First-principles data

## A15 PbNb3 (space group Pm-3n)
revPBE+D3 results
V/N: 18.3 Å³ per atom
expt.: volume 18.30 Å³/atom (diffraction)

## cubic MoAg2O4
optB86b-vdW results
V/N: 14.4 Å³ per atom
expt.: volume 14.45 Å³/atom (298 K, diffraction)

## Ti5BaO11 (space group P21/c)
r2SCAN+D3 results
V/N: 11.7 Å³ per atom
expt.: volume 11.77 Å³/atom (diffraction)

## TaCl5 (space group C2/m)
HSEsol results
V/N: 30.2 Å³ per atom
expt.: volume 26.38 Å³/atom (193 K, diffraction)

## Ag8GeS6 (space group Pna21)
BLYP results
remark: it relaxed far from the starting structure
V/N: 23.1 Å³ per atom
expt.: volume 19.99 Å³/atom (diffraction)

## Mg3Al2Si3O12 (space group Ia-3d)
revTPSS results
V/N: 9.5 Å³ per atom
expt.: volume 9.39 Å³/atom (diffraction)

## γ-CuTi-type AgZr
OFR2 results
V/N: 19.6 Å³ per atom
expt.: volume 19.85 Å³/atom (diffraction)

## Tl6SeI4 (space group P4/mnc)
B3LYP results
remark: it relaxed far from the starting structure
V/N: 47.6 Å³ per atom
expt.: volume 37.04 Å³/atom (diffraction)

## Ni2B (space group I4/mcm)
HSE06+D3 results
V/N: 8.2 Å³ per atom
expt.: volume 8.82 Å³/atom (diffraction)

## olivine MnLiPO4
revPBE results
V/N: 11.4 Å³ per atom
expt.: volume 10.81 Å³/atom (diffraction)

## NbS2Cl2 (space group C2/m)
revPBE results
remark: it relaxed far from the starting structure
V/N: 32.8 Å³ per atom
expt.: volume 21.90 Å³/atom (diffraction)

## Ni3MgC (space group Pm-3m)
hybrid DFT (HSE06) results
V/N: 10.8 Å³ per atom

## PtGd (space group Pnma)
revPBE+D3 results
V/N: 21.6 Å³ per atom
expt.: volume 22.25 Å³/atom (diffraction)

## rhombohedral Bi (space group R-3m)
LAK results
V/N: 42.5 Å³ per atom
expt.: volume 35.39 Å³/atom (diffraction)

## Fe2YbO4 (space group R-3m)
r2SCAN0 results
V/N: 12.2 Å³ per atom
expt.: volume 12.33 Å³/atom (diffraction)

## topaz-OH (Al2SiO6H2) (space group Pnma)
rVV10 results
V/N: 8.4 Å³ per atom

## mullite-type Ga4Bi2O9
rVV10 results
V/N: 13.6 Å³ per atom
expt.: volume 11.97 Å³/atom (293 K, diffraction)

## SrB4O7 (space group Pmn21)
DFT-PBEsol results
V/N: 8.3 Å³ per atom
expt.: volume 8.37 Å³/atom (diffraction)

## baddeleyite (ZrO2)
DFT-PBEsol results
V/N: 11.6 Å³ per atom
expt.: volume 11.88 Å³/atom (diffraction)

## MnCo2Ge (space group Fm-3m)
r2SCANh results
V/N: 11.5 Å³ per atom

## Ag5CsTe3 (space group P42/mnm)
vdW-DF3-opt2 results
V/N: 26.9 Å³ per atom
expt.: volume 27.51 Å³/atom (diffraction)

## Li2GeO3 (space group Cmc21)
vdW-DF-cx results
V/N: 10.8 Å³ per atom
expt.: volume 10.66 Å³/atom (diffraction)

## KVO3 (space group Pbcm)
DFT (r2SCAN) results
V/N: 15.7 Å³ per atom
expt.: volume 15.87 Å³/atom (diffraction)

## cubic Co3O4
optB86b-vdW results
V/N: 9.3 Å³ per atom
expt.: volume 9.43 Å³/atom (301 K, diffraction)

## bixbyite Sc2O3
B3LYP results
V/N: 12.1 Å³ per atom
expt.: volume 11.96 Å³/atom (diffraction)

## AlCaSiN3 (space group Cc)
r2SCAN+D4 results
V/N: 11.6 Å³ per atom

## pyrite-type RuS2 (space group Pa-3)
r2SCANh results
V/N: 14.8 Å³ per atom
expt.: volume 14.72 Å³/atom (diffraction)

## PdGd (space group Cmcm)
rev-vdW-DF2 results
V/N: 22.7 Å³ per atom
expt.: volume 22.41 Å³/atom (diffraction)

## LiF (space group Fm-3m)
DFT-PBEsol results
V/N: 8.0 Å³ per atom
expt.: volume 8.17 Å³/atom (diffraction)

## A15 Cr3Si
DFT-PBEsol results
V/N: 11.1 Å³ per atom
expt.: volume 11.81 Å³/atom (diffraction)

## cubic Li2S
AM05 results
V/N: 15.3 Å³ per atom
expt.: volume 15.62 Å³/atom (diffraction)

## AuTeI (space group P21/c)
SCAN results
V/N: 34.1 Å³ per atom
expt.: volume 32.36 Å³/atom (diffraction)